{"formula": "Gd₂SnI₂", "sg": "P3̄m1, no. 164", "case": "temperature: 300", "xc": "HSE06+D3", "remark": "without scattering by electrons or spins, k-mesh untested", "largest principal value of the lattice thermal conductivity tensor at 300 K (HSE06, phonon BTE) [W/mK]": 4.88, "isotopically pure mean κL at 300 K (HSE06, BTE) [W/mK]": 3.70, "lattice thermal conductivity along the a axis at 300 K from the Boltzmann transport equation with HSE06 [W/mK]": 4.88, "lattice contribution to the thermal conductivity along b at 300 K (Boltzmann transport, HSE06 hybrid functional) [W/mK]": 4.88, "κL along c at 300 K (HSE06, phonon BTE) [W/mK]": 1.21}
{"formula": "Ca2TiRuO6", "sg": "P21/c", "xc": "r²SCAN", "computed bandgap energy [eV]": 0.00}
{"formula": "Sr₂VBr₆", "sg": "C2/m, no. 12", "case": "temperature: 300, mass of: Br, mass: 35.5", "xc": "Boltzmann equation in r2SCAN+U+rVV10, with Br's mass set to 35.5", "κL,max/κL,min at 300 K with the mass of one element modified (r²SCAN+U, BTE)": 2.58, "r2SCAN+U BTE mode-averaged phonon linewidth normalized by frequency at 300 K with mass substitution on one element [%]": 2.10, "off-diagonal fraction of the phonon thermal conductivity at 300 K in an r2SCAN+U BTE calculation with the mass of one atomic species changed [%]": 5.00, "proportion of heat-carrying phonon scattering caused by 4-phonon interactions at 300 K (Peierls-Boltzmann equation, r2SCAN with a Hubbard U correction, one element assigned a different mass) [%]": 10.0, "phonon mean free path at 50% cumulative lattice thermal conductivity at 300 K (BTE, r2SCAN+U, one element's mass changed) [nm]": 24.7}
{"formula": "KHf4Se8", "sg": "R-3m", "xc": "r²SCAN", "D_calc [g cm⁻³]": 5.72, "E_compound − E_competing phases [meV atom⁻¹]": -10, "cohesive energy per atom [eV per atom]": 5.16, "DOS(EF) [per eV per atom]": 0.33}
{"formula": "AgGe₂Te₃", "sg": "C2/m, no. 12", "xc": "r2SCAN+rVV10", "total magnetic moment per atom [μ_B/atom]": 0.00}
{"formula": "Fe₆SiB₂ (100) surface", "sg": "Immm, no. 71", "xc": "r²SCAN", "E_surf [J/m2]": 2.41}
{"formula": "Y5Te4I", "sg": "I4/m", "xc": "r2SCAN+rVV10", "total magnetic moment per atom [μ_B/atom]": 0.00}
{"formula": "TlNbO₄ (010) surface", "sg": "P2/c, no. 13", "xc": "r²SCAN", "E_surf [J/m2]": 0.61}
{"formula": "MgCd₄S₅", "sg": "I4̄, no. 82", "xc": "DD-r2SCANH with spin-orbit coupling", "smallest vertical gap relative to the band gap Eg, both from DD-r2SCANH [eV]": 0.00}
{"formula": "Mg₃Hg₂Se₅", "sg": "I4̄m2, no. 119", "case": "wavelength: 940, thickness: 600, diameter: 5, bias: 1.2, gap: HSE06, bands: hse06, shift: -0.13", "xc": "AMSET (on HSE06's bands)", "remark": "with an input set by hand", "electron mobility (μe) in the PD [cm²/(V s)]": 143.6, "hole mobility in the photodiode [cm²/(V s)]": 9.5}
{"formula": "CaCN₂", "sg": "R3̄m, no. 166", "xc": "HSE", "cell volume per atom [Å^3/atom]": 14.6, "experiment": "volume 14.54 Å³/atom (diffraction)"}
{"formula": "ZrNb5C4", "sg": "C2/m", "case": "(100) surface", "xc": "r²SCAN", "WF [eV]": 4.18}
{"formula": "zinc-blende GaP", "sg": "F-43m", "case": "temperature: 300, grain: 1", "xc": "r²SCAN", "r2SCAN BTE lattice thermal conductivity along c at 300 K [W/mK]": 101.93, "experiment": "thermal conductivity 77 W/(m K) (zincblende, 298 K)"}
{"formula": "Mg₆SeS₅", "sg": "C2/m, no. 12", "xc": "DD-r2SCANH with spin-orbit coupling", "smallest vertical gap relative to the band gap Eg, both from DD-r2SCANH [eV]": 0.15}
{"formula": "CuBe2GaS4", "sg": "I-42m", "xc": "r²SCAN", "enthalpy of formation [eV per atom]": -0.94}
{"formula": "BeSnP₂", "sg": "I4̄2d, no. 122", "xc": "Kwant, on bands from HSE06 with spin-orbit coupling", "remark": "for an indirect gap, without phonons", "tunnel diode peak current density JP [log₁₀ of A/cm²]": -5.7, "zero-bias tunneling resistance [log₁₀ of Ω cm²]": 3, "tunnel current density J_tun at a reverse voltage of 0.3 V [log₁₀ of A/cm²]": 0.25}
{"formula": "Fe₆Ga₂B", "sg": "Fm3̄m, no. 225", "case": "double counting: fixed, bands: r2scan, kelvin: 600, wavelength: 5000", "xc": "r2SCAN+DMFT at 600 K with a fixed double counting", "paramagnetic gap from the DMFT optics calculation [eV]": 0.0, "DMFT reflectance at 5000 nm [%]": 85, "DMFT absorption coefficient at 5000 nm [per μm]": 30.0, "∫σ_DMFT(ω)dω/∫σ_band(ω)dω for ħω below 0.5 eV [%]": 79, "solar absorptance αs of a planar surface (DMFT) [%]": 42.3, "T_vis of a 10 nm metal film from DMFT [%]": 25}
{"formula": "SrPdSnSb", "sg": "Cmcm", "case": "(131) surface", "xc": "r2SCAN+rVV10", "E_surf [J/m2]": 0.71}
{"formula": "Ti₃Te₂ (001) surface", "sg": "I4/mmm, no. 139", "xc": "r2SCAN+D4", "WF [eV]": 4.10}
{"formula": "NiAl3", "sg": "Pnma", "xc": "r²SCAN", "incompressibility [GPa]": 126}
{"formula": "Ag₄Bi₂O₅", "sg": "Pnna, no. 52", "xc": "r2SCAN, from the elastic constants", "longitudinal sound velocity vl (polycrystalline average) [km/s]": 2.79, "transverse elastic wave velocity vt of the polycrystalline material [km/s]": 1.47, "Debye temperature (TD) derived from the elastic tensor [K]": 189}
{"formula": "CaPbTi2O6", "sg": "Amm2", "xc": "HSE", "computed bandgap energy [eV]": 3.86}
{"formula": "Ba₄Te₂I₃", "sg": "P3̄m1, no. 164", "xc": "vdW-DF-cx", "D_calc [g cm⁻³]": 4.95, "E_compound − E_competing phases [meV atom⁻¹]": 50, "DOS(EF) [per eV per atom]": 0.21}
{"formula": "wolframite-type MnMoO4", "sg": "P2/c", "xc": "r2SCAN+U+rVV10, with HSE06's ε∞", "static εr": 16.6, "experiment": "MnMoO4 (C2/m): static permittivity 9.32 (polycrystal, 97% dense, microwave dielectric measurement)"}